Calculated properties

Task: estimate the DFT-PBE result for a neutral N vacancy in HfNbCN (P4/mmm) (32-atom cell, from the pure elements).
Answer: formation enthalpy 2.91 eV

Q: What does DFT (LDA) give for a sheet of In3GaSe4 (Cm) (2 layers) (remark: doubtful)?
A: The electron affinity χ is 4.82 eV.

Q: What does PBE0@PBE give for the (10-10) surface plane of lonsdaleite (C) (d_slab = 13.1 Å, hydrogen termination)?
A: The E_vac − E_VBM is 3.82 eV.

Task: estimate the MACE-MPA-0 (machine-learned potential) result for trigonal Cs3SnPb2Br9 (P-3m1).
Answer: highest zone-center phonon frequency of the computed cell 179.3 1/cm

Task: estimate the DFT-PBE result for tetragonal KNaCu2Mo2N4 (P-42m).
Answer: mass density 4.526 g/cc, mean distance to the closest neighbouring atom 2.186 angstrom, mean interatomic distance between potassium and its 6 nearest neighbouring atoms 2.855 angstrom and mean interatomic distance between sodium and its 6 nearest neighbouring atoms 2.840 angstrom

Q: What does DFT-PBEsol give for wurtzite CdS (P6_3mc)?
A: The shear modulus (VRH average) is 17.34 GPa, the E_Hill is 47.53 GPa, the stiffness matrix element C11 is 85.77 GPa, the stiffness matrix element C12 is 52.34 GPa, the stiffness matrix element C13 is 45.03 GPa and the stiffness matrix element C33 is 94.74 GPa.
Measurements on it find a shear modulus of 15 GPa (hexagonal, 293 K, polycrystal average from single-crystal data), a Young's modulus of 42 GPa (hexagonal, polycrystal, 293 K), a C11 of 90.7 GPa, a C12 of 58.1 GPa (hexagonal, single crystal), a C13 of 51 GPa and a C33 of 93.61 GPa (hexagonal, single crystal, 298 K).

Task: estimate the HSE03 result for a (11-20)-oriented rhombohedral In3GaAlP5 surface (R3m) (slab thickness = 4.0 Å).
Answer: theoretical minimum direct energy gap 2.655 eV

Task: estimate the DFT-HSE06 result for Pb incorporated on the Ga sublattice (site 1 of 3) in monoclinic Ga3Al2As4Sb (Cm) (on 1 of 9 sublattice sites) (remark: doubtful).
Answer: net magnetic moment of the simulation cell (spin only) 0.500 Bohr magnetons and largest atomic spin magnetic moment 0.027 Bohr magnetons

Task: estimate the RPBE result for the (100) surface of SnGeO4 (Cmmm) (9.8 Å film).
Answer: theoretical minimum direct energy gap 0.589 eV

Task: estimate the DFT-PBEsol result for a neutral missing Y atom in monoclinic YNbO4 (P2/c) (calculated in a cell of 24 atoms).
Answer: average outward movement of the atoms coordinating the defect site 0.166 angstrom and largest host-atom relaxation distance 0.322 angstrom

Task: estimate the optB86b-vdW result for a nanosheet of Al8Te4Se3S (remark: doubtful: it includes the strain energy of another functional's geometry).
Answer: mixing enthalpy ΔH_mix with respect to Al2TeSe and Al2TeS in the same 2D structure -0.633 meV per atom

Task: estimate the revTPSS result for a neutral Al vacancy in CdZnAl4O8 (F-43m) (28-atom cell, from the pure elements) (remark: doubtful: it includes the strain energy of another functional's geometry).
Answer: formation enthalpy 11.36 eV

Q: What does DFT-PBE give for tetragonal Cs4RbCa2As3 (I4/mmm)?
A: The ΔH_f is -0.53 eV per atom.

Task: estimate the PBEsol+D3 result for Cl incorporated on the S sublattice in zinc-blende ZnS (on 1 of 16 sublattice sites).
Answer: theoretical widest gap in the density of states around E_F 2.237 eV and theoretical highest occupied to lowest unoccupied eigenvalue gap 0.000 eV
When undoped ZnS (cubic, F-43m) is measured, the band gap is 3.68 eV (298 K).

Task: estimate the HSE06@PBE result for tetragonal CdInGaSe4 (I-4).
Answer: theoretical E_gap 1.90 eV

Q: What does DFT (LDA) give for tetragonal Pb2HfTiO6 (I4mm)?
A: The mean atomic volume is 12.8 Å³/atom.